L21 Cu₂CoSn; WC; average volume per atom: 13 Å^3/atom
hexagonal Cr₂N; PBE; average volume per atom: 10 Å^3/atom; vs experimental value: volume = 9.97 Å³/atom (diffraction)
MgAg₂ [Fd3̄m]; PET-MAD-S 1.6 (machine-learned potential); average volume per atom: 19 Å^3/atom
CuAu-ordered Ga₂SbAs, -0.5% biaxial strain in the (001) plane; PBE; energy difference ΔE with respect to the unstrained lattice: 0.454 meV/atom; mean in-plane normal stress in the tension-positive convention: -0.456 GPa
Pd₅Cu₂ [C2/m], +3.6% shear strain between [100] and [010]; PET-OMat-S (machine-learned potential); energy difference ΔE with respect to the unstrained lattice: 4.436 meV/atom; shear stress: 2.731 GPa
Cd2SeTe [Cm], +1% biaxial strain in the (001) plane; bond-order (force field); energy difference ΔE with respect to the unstrained lattice: 1.550 meV/atom; mean in-plane normal stress in the tension-positive convention: 0.755 GPa
NiAs-type MoN; PBE; average volume per atom: 10 Å^3/atom; vs experimental value: MoN (P63mc): volume = 10.01 Å³/atom (diffraction)
HfZrTi₂O₈ [C2/m], +1% biaxial strain in the (100) plane; SevenNet-0+D3(BJ) (machine-learned potential); energy difference ΔE with respect to the unstrained lattice: 1.870 meV/atom; mean in-plane normal stress in the tension-positive convention: 2.590 GPa
HgZnTe₂ [R3m]; Stillinger-Weber (force field); average volume per atom: 31 Å^3/atom
LuSi2NbO8 [I-4m2]; HSE06@PBE; calculated VBM–CBM gap: 5.0 eV
Al₅GaP₆ [P31m]; GFN1-xTB (tight binding) (remark: without LO-TO splitting); ω_max(Γ): 382 1/cm
L10 MnGa; CHGNet 0.3.0 (machine-learned potential); lowest zone-center optical phonon frequency (negative if imaginary): 112.9 1/cm
In₃TeSeS, freestanding sheet; HSE06@PBE; calculated E_g^dir: 2.229 eV
Y₂CdZrO₆ [P2₁/c], +3% uniaxial strain along [100]; HSE06@PBE; calculated E_g^dir: 3.276 eV
Al4PAs3 [Amm2]; r²SCAN; electron effective mass m*: 0.30 m₀
trigonal Se [P3₁21], +3% biaxial strain in the (0001) plane, other dimensions held; r2SCAN+D3(BJ) (remark: without LO-TO splitting); ω_max(Γ): 243 1/cm; vs experimental value: unstrained Se (trigonal, P3121): highest zone-centre phonon = 237 cm⁻¹ (A1 mode, Raman scattering)
Sb₂SeTe₂, freestanding sheet, -0.75% uniaxial strain along a shortest lattice vector; r²SCAN (remark: doubtful); E_vac − E_VBM: 5.1 eV
In2AlN3 [Cmc21]; PBE; a-axis length: 3.401 Å; b lattice parameter: 17.91 Å; lattice parameter c: 5.512 Å; D_calc: 5.910 g cm⁻³; average nearest-neighbor distance: 2.038 Å; smallest first-neighbour distance of aluminum: 1.907 Å
TiRu2In [P4/mmm]; optB86b-vdW (remark: doubtful: it includes the strain energy of another functional's geometry); enthalpy of formation: -0.4 eV/atom
CsKPtF₆ [F4̄3m], +1% uniaxial strain along [111]; PBEsol; average volume per atom: 18 Å^3/atom
K₂TaSbO₆ [P4/mmm], +2% uniaxial strain along [110]; SevenNet-0 (machine-learned potential); average volume per atom: 13 Å^3/atom
Ba₂ZrTiO₆ [Amm2], -3% biaxial strain in the (001) plane; rigid-ion Morse (force field) (remark: doubtful); average volume per atom: 13 Å^3/atom
WS2, sheet; WC; conduction band minimum below the vacuum level: 3.8 eV
Ti₂GeO₆ [C222]; PBE+U; calculated E_g^dir: 3.776 eV